First-principles data

[r2SCAN+D3(BJ)] SrSn₂N₂ [R3̄m], using the CaSn₂N₂ cell parameters: avg. NN distance rNN = 2.345 angstrom, avg. NN distance at the Sr site (6 neighbors) = 2.574 angstrom
[DSH] LaYTl₂Te₂S₂ [P2/m]: computed band-gap energy = 1.30 eV
[Stillinger-Weber (force field)] ordered ZnS₀.₅Se₀.₅ [I4̄2d]: volume per atom = 21.5 A^3/atom
[N12] In₄GaP₃As₂ [R3m], -1.5% strain applied along the [112̄0] axis: energy difference ΔE with respect to the unstrained lattice = 1.715 meV/atom, σ_uniaxial (tensile > 0) = -1.417 GPa
[DFT-PBEsol] ordered Cd₀.₅Zn₀.₅S [P3m1]: lowest optical phonon frequency at Γ (imaginary shown as negative) = 28.91 cm^-1, mean κ_lat (T = 300 K) = 7.152 W/(m K), lattice thermal conductivity κ⊥ (normal to c) at 300 K = 8.040 W/(m K), directionally averaged lattice thermal conductivity at 300 K without isotope scattering = 7.397 W/(m K)
[DFT (LDA)] LiZrIrSn [F4̄3m]: volume per atom = 16.2 A^3/atom
[hybrid DFT (HSE06)] SrCaCd [P4/nmm]: lowest optical phonon frequency at Γ (imaginary shown as negative) = 55.13 cm^-1
[PET-OMat-S (machine-learned potential)] NbVIr₂ [P4/mmm]: volume per atom = 15.0 A^3/atom
[DFT (r2SCAN)] W3Cr5 [P4/mmm], on the lattice of V3Cr5: avg. NN distance rNN = 2.470 angstrom, avg. NN distance at the W site (8 neighbors) = 2.518 angstrom
[MEAM (force field)] gamma′-TiCo₃, (110) biaxial strain, ε = +2.4%: lowest optical phonon frequency at Γ (imaginary shown as negative) = 161.2 cm^-1
[DFT-PBEsol] TiVSi [P4/nmm], +2% uniaxial deformation along [100], cell otherwise fixed: lowest optical phonon frequency at Γ (imaginary shown as negative) = 158.0 cm^-1
[r2SCAN+SOC] Lu₆TeS₁₂ [R3̄]: computed band-gap energy = 0.00 eV
[EV93] In₂Al₂NSb₃ [Amm2] (remark: doubtful: the gap is so narrow that the bands may be crossed or inverted): computed band-gap energy = 0.04 eV
[SevenNet-0 (machine-learned potential)] AgHI₂ [I4/mcm]: lowest optical phonon frequency at Γ (imaginary shown as negative) = -1460 cm^-1
[DFT-PBEsol] ordered AlP₀.₄Sb₀.₆ [I4̄m2]: mh* (harmonic average over directions) = 0.225 m₀, arithmetic mean of the Voigt and Reuss shear moduli = 33.87 GPa, isotropic Young's modulus in the Voigt–Reuss–Hill (VRH) scheme = 86.43 GPa, elastic stiffness c11 = 117.4 GPa, elastic stiffness c12 = 28.22 GPa
[DFT-PBEsol] Ni₂MoWGe₄Si₄ [C222]: computed band-gap energy = 0.00 eV
[DFT (r2SCAN)] CaPdAgGa [R3m]: density of states N(E) averaged over approximately EF ± 0.2 eV = 0.465 states/eV per atom, average vF = 7.433 10⁵ m/s, unscreened plasma energy averaged over polarisation directions = 6.395 eV, ωp (basal plane) = 7.262 eV, free-carrier plasma energy in the c direction = 4.151 eV, direction-averaged ρλ = 10.49 10⁻¹⁶ Ω m²
[rSCAN] BaRh2AsP [I4mm]: volume per atom = 20.8 A^3/atom
[hybrid DFT (HSE06)] IrRh [R3̄m]: density of states N(E) averaged over approximately EF ± 0.2 eV = 0.783 states/eV per atom, average vF = 8.282 10⁵ m/s
[HSE12s] MoPt₂Ni [P4/mmm]: B0 = 204 GPa
[DFT (r2SCAN)] NaAuC₂ [C2/m]: volume per atom = 18.1 A^3/atom
[PET-OMat-S (machine-learned potential)] LiYSn2 [I4/mmm]: elastic stiffness c44 = 8.18 GPa, Poisson's ratio (Voigt–Reuss–Hill average) = 0.343, longitudinal sound speed in the polycrystalline material = 3.563 km s⁻¹, transverse sound velocity vt of the polycrystalline aggregate = 1.744 km s⁻¹, Debye temperature from elastic constants = 202.1 K
[DFT-PBEsol] silver aluminate (AgAlO₂) [I4̄2d]: volume per atom = 12.5 A^3/atom; vs measured: AgAlO2 (P63/mmc): volume = 11.09 Å³/atom (diffraction)
[DFT (r2SCAN)] BaMgS₂ [Cmcm]: volume per atom = 26.3 A^3/atom